Calculated properties

[PET-OMat-S (machine-learned potential)] NbNi4 (space group R-3m): elastic modulus C44 = 70.61 GPa, Poisson's ratio (Hill) = 0.366, v_L (polycrystal) = 5.309 km/s, polycrystalline shear wave velocity = 2.438 km/s, Debye temperature from elastic constants = 352.3 K
[LAK] HfZrNbSe6 (space group P3m1) (remark: doubtful: it includes the strain energy of another functional's geometry): formation energy per atom = -0.74 eV/atom
[HSE06+D3(BJ)] ReMo3S7Se (space group P3m1, No. 156): formation energy per atom = -0.87 eV/atom
[HSE06] MnFe5GeGa (space group Amm2, No. 38), uniaxial strain ∥ [010]: +0.5%: calculated band gap E_g = 0.00 eV
[r²SCAN] CuSO4 (space group I-4, No. 82), with the lattice vectors of AgSO4: largest on-site spin moment = 0.703 μ_B; vs experiment: unstrained CuSO4 (CuSO4 type, Pnma): ordered moment = 0.8 μB (for Cu, neutron diffraction)
[r²SCAN] mercury chromium oxide HgCr2O4 (space group I41/amd, No. 141), -3% equibiaxial strain in (100), other strain components zero: mean nearest-neighbor separation = 1.990 Å, shortest Hg–neighbor distance in the first coordination shell = 2.132 Å, distance from mercury to the furthest atom in its first coordination sphere = 2.147 Å
[HISS] intermetallic BaCa2Sn (space group Cmcm, No. 63): minimum optical phonon frequency ω_min at the Γ point (imaginary modes negative) = 50.93 cm^-1
[r²SCAN] Ga2Al5P4As3 (space group R3m, No. 160), +1.5% equibiaxial strain in (10-10), other strain components zero: reciprocal of the direction-averaged inverse hole effective mass = 0.262 m_0, energy relative to the unstrained structure = 5.878 meV atom⁻¹, direction-averaged in-plane stress σ_ip (positive for tension) = 2.892 GPa
[HSE06+D3] C5H5NO3S (space group P21/c), at 1.5 GPa: calculated band gap E_g = 4.31 eV
[r²SCAN] Be2HgSSe2 (space group Cmc21, No. 36): average volume per atom = 19.5 Å^3/atom
[vdW-DF3-opt2] Sn (space group Pm-3m): density of states within about 0.2 eV of the Fermi energy = 0.600 states/eV per atom, average Fermi velocity = 13.11 10⁵ m/s
[r²SCAN] GeSb2S4 (space group I-4m2, No. 119): average volume per atom = 23.1 Å^3/atom
[HSE12] AgCu2In5 (space group Cm), -2.4% biaxial strain in the (001) plane: calculated band gap E_g = 0.00 eV
[HSE06] Ag3Cd2AsO6 (space group C2/m, No. 12), under +3.6% shear between [010] and [100]: calculated band gap E_g = 1.36 eV
[HSE06] Te (space group P3121, No. 152), uniaxial strain ∥ [0001]: -1.2%: lattice parameter along the a axis = 4.698 Å, cell parameter along the c axis = 5.732 Å, mass density = 5.802 g cm⁻³, mean nearest-neighbor separation = 2.788 Å, shortest Te–neighbor distance in the first coordination shell = 2.788 Å, distance from tellurium to the furthest atom in its first coordination sphere = 2.788 Å; vs experiment: unstrained Te (P3221): a = 4.456, c = 5.928 Å (293 K, selected value from a critical compilation); unstrained Te (hexagonal-rhombohedral, metallic, P3121): density = 6.24 g/cm³
[HSE06] alpha-Ga2O3 (space group R-3c): average volume per atom = 9.7 Å^3/atom; vs experiment: Ga2O3 (C2/m): volume = 10.44 Å³/atom (273 K, diffraction)
[r²SCAN] ordered Mg0.25Cd0.75S (space group R-3m, No. 166): K_0 = 82 GPa
[EAM (force field)] intermetallic WNi5PtCu5 (space group Cm, No. 8), 2.5 GPa (remark: doubtful: it relaxed to a cell whose proportions differ from the given one's by over 8%): average volume per atom = 11.5 Å^3/atom
[HSE06] Si2H2Cl4 (space group P21/c, No. 14), uniaxial strain ∥ [001]: +0.5%: calculated band gap E_g = 5.80 eV
[r2SCAN+D3(BJ)] 1T''-VTe2 (space group C2/m, No. 12): shortest V–neighbor distance in the first coordination shell = 2.541 Å, distance from vanadium to the furthest atom in its first coordination sphere = 2.784 Å
[r2SCAN+SOC] intermetallic YLuIn2Al4 (space group P4/mmm, No. 123): calculated band gap E_g = 0.00 eV
[r²SCAN] scandium chromium aluminum oxide ScCr2AlO6 (space group R3, No. 146), uniaxial strain ∥ [0001]: +1.6%: largest on-site spin moment = 2.597 μ_B, μ_orb of the most magnetic element = -0.021 μ_B, energy relative to the unstrained structure = 2.089 meV atom⁻¹, uniaxial stress σ (positive in tension) = 4.277 GPa
[r2SCAN+D3(BJ)] N2O (space group Pnma, No. 62), under +1.12% shear between [001] and [100] (remark: doubtful): reciprocal of the direction-averaged inverse hole effective mass = 7.315 m_0
[MACE-MPA-0 (machine-learned potential)] intermetallic MoCo5 (space group Cmmm, No. 65), +1.5% equibiaxial strain in (100): average volume per atom = 11.6 Å^3/atom
[LAK] yttrium sodium lead sulfide YNaPb2S4 (space group P2/m, No. 10) (remark: doubtful: it includes the strain energy of another functional's geometry): formation energy per atom = -1.42 eV/atom
[MACE-MPA-0 (machine-learned potential)] intermetallic Fe2Mn (space group Immm, No. 71) (remark: not the ground state; without LO-TO splitting): highest-frequency Γ mode without LO–TO splitting = 197 cm^-1
[HSE06+BSE] lithium cadmium nitride Li4CdN2 (space group C2/m, No. 12), +2.4% equibiaxial strain in (0001): electron–hole binding energy of the lowest direct excitonic state = 0.302 eV
[PET-OMat-S+D3(BJ) (machine-learned potential)] CH3GeNO (space group Pnma, No. 62), 2 GPa: average volume per atom = 11.2 Å^3/atom
[PBEsol] magnesium lead zinc telluride MgPb4Zn2Te7 (space group Imm2, No. 44): calculated E_g^dir = 0.734 eV
[HSE06] sodium silver arsenide Na5AgAs2 (space group R-3m, No. 166): effective mass of electrons = 0.14 m_0
[r²SCAN] ordered In0.4Al0.6N (space group C2/m, No. 12), +2% equibiaxial strain in (001), other strain components zero: mean nearest-neighbor separation = 2.066 Å, shortest Al–neighbor distance in the first coordination shell = 1.978 Å, distance from aluminum to the furthest atom in its first coordination sphere = 2.302 Å
[PET-MAD-S 1.6 (machine-learned potential)] NaLa2TlSe3S (space group P1): K_0 = 36 GPa